Formula & Symmetry & Case & Method & Remark & Result & measured \\
\hline
Al$_{3}$PAs$_{2}$ & Imm2, #44 & - & PBEsol0 & - & theoretical lowest direct band-gap energy E$_{dir}$ 3.009 eV & - \\
LaBiAl2O6 & P4/mmm & - & r2SCAN meta-GGA & - & theoretical lowest direct band-gap energy E$_{dir}$ 3.568 eV & - \\
Zn$_{2}$HfSnO$_{6}$ & R3, #146 & (11$\bar{2}$0) biaxial strain, ε = -0.8% & DFT (PBEsol) & - & m$_{e}$* 0.29 mₑ & - \\
Si$_{5}$C$_{3}$Ge$_{2}$ & R3m, #160 & - & rSCAN & - & density of electronic states g(E) within roughly 0.2 eV on either side of the Fermi level 0.211 states/eV per atom & - \\
SnO & Cmc2$_{1}$, #36 & - & SevenNet-0 (machine-learned potential) & doubtful: it includes the strain energy of another functional's geometry & enthalpy of formation -1.20 eV/atom & SnO (romarchite, P4/nmm): formation enthalpy = -280.71 kJ/mol \\
NbRu$_{2}$Ag & Fm$\bar{3}$m, #225 & - & DFT (PBEsol) & without LO-TO splitting & maximum zone-center phonon frequency (no LO-TO splitting) 203 cm^-1 & - \\
Cr3PtN & Pm-3m & +3.6% biaxial strain in the (111) plane, other dimensions held & DFT (PBE) & - & net magnetic moment μ 0.52 μ_B/atom & - \\
ordered Mg$_{0.5}$Cd$_{0.5}$Te & P$\bar{4}$m2, #115 & uniaxial ε_[001] = +2.4%, ε$_{⊥}$ = 0 & DFT (PBEsol) & - & mean NN distance 2.816 Å; shortest Cd nearest-neighbour distance 2.834 Å; distance from cadmium to the furthest atom in its first coordination sphere 2.834 Å & - \\
Fe$_{3}$TlTe$_{3}$ & P6$_{3}$/m, #176 & [0001] axis strained uniaxially by +1.6% & DFT-LDA & - & density of electronic states g(E) within roughly 0.4 eV on either side of the Fermi level 0.705 states/eV per atom; spin polarization near E$_{F}$ 38.22 %; maximum spin magnetic moment on a single atom 2.026 μ_B & - \\
CrMoO$_{6}$ & P4/n, #85 & - & r2SCAN meta-GGA & doubtful: it relaxed to a cell whose proportions differ from the given one's by over 8% & frequency of the highest optical mode at Γ in the computed cell 1056 cm^-1 & - \\
Sr2AlBiO6 & P4/mmm & - & vdW-DF2 & - & average volume per atom 14.6 A^3/atom & - \\
CdSe & Fm$\bar{3}$m, #225 & - & RPBE & - & average volume per atom 24.3 A^3/atom & CdSe (P63mc): volume = 28.05 Å³/atom (diffraction) \\
CsW$_{3}$Cl$_{9}$ & P$\bar{3}$, #147 & (0001) biaxial strain, ε = +0.8% & optB88-vdW & doubtful: the average over energy may be far from the value at the Fermi level itself, and can even change the other way & density of electronic states g(E) within roughly 0.4 eV on either side of the Fermi level 0.394 states/eV per atom & - \\
HfGe$_{2}$Si$_{3}$N$_{8}$ & C2, #5 & (001) biaxial strain, ε = -1% & r2SCAN meta-GGA & - & lattice parameter a 9.455 Å; b-axis lattice constant 6.570 Å; cell parameter along the c axis 6.511 Å; volumetric mass density 5.747 g/cm^3; mean NN distance 1.759 Å; shortest Si nearest-neighbour distance 1.696 Å & - \\
CdZn$_{5}$S$_{5}$Se & P3m1, #156 & - & DFT (PBE) & - & elastic-constant Debye temperature T$_{D}$ 303.3 K & - \\
Cu$_{2}$AlGaS$_{4}$ & I$\bar{4}$, #82 & -3% (001) biaxial strain, out-of-plane dimension fixed & DFT (PBE) & - & m$_{e}$* 0.20 mₑ & - \\
W2CrO9 & Cmmm & - & DFT (PBEsol) & - & enthalpy of formation -1.88 eV/atom & - \\
SnV2CGe2 & I-4m2 & - & DFT (PBE) & doubtful: it includes the strain energy of another functional's geometry & enthalpy of formation 0.28 eV/atom & - \\
Al4SbAs3 & P-43m & +1.5% biaxial strain in the (001) plane, other dimensions held & r2SCAN meta-GGA & - & lowest zone-centre optic mode frequency (negative when imaginary) 93.61 cm^-1 & - \\
CrMnB$_{8}$ & C2/m, #12 & (001) biaxial strain, ε = +1% & DFT (PBEsol) & - & average volume per atom 7.4 A^3/atom & - \\
BiSbTe$_{3}$ & C2, #5 & - & DFT (PBEsol) & doubtful: the gap is so narrow that the bands may be crossed or inverted & theoretical lowest direct band-gap energy E$_{dir}$ 0.324 eV & - \\
AgCuCl$_{2}$ & R$\bar{3}$m, #166 & P = 8 GPa & PBE+D3 & - & theoretical lowest direct band-gap energy E$_{dir}$ 0.354 eV & - \\
Sb$_{2}$Ge$_{3}$O$_{9}$ & - & 2D sheet, uniaxial strain of +1.5% in the sheet plane, transverse to the shortest primitive vector & DFT-LDA & - & electron affinity (EA) 2.57 eV & - \\
Mn2GaAlPb2 & P4mm & - & DFT (PBEsol) & - & net magnetic moment μ 0.77 μ_B/atom & - \\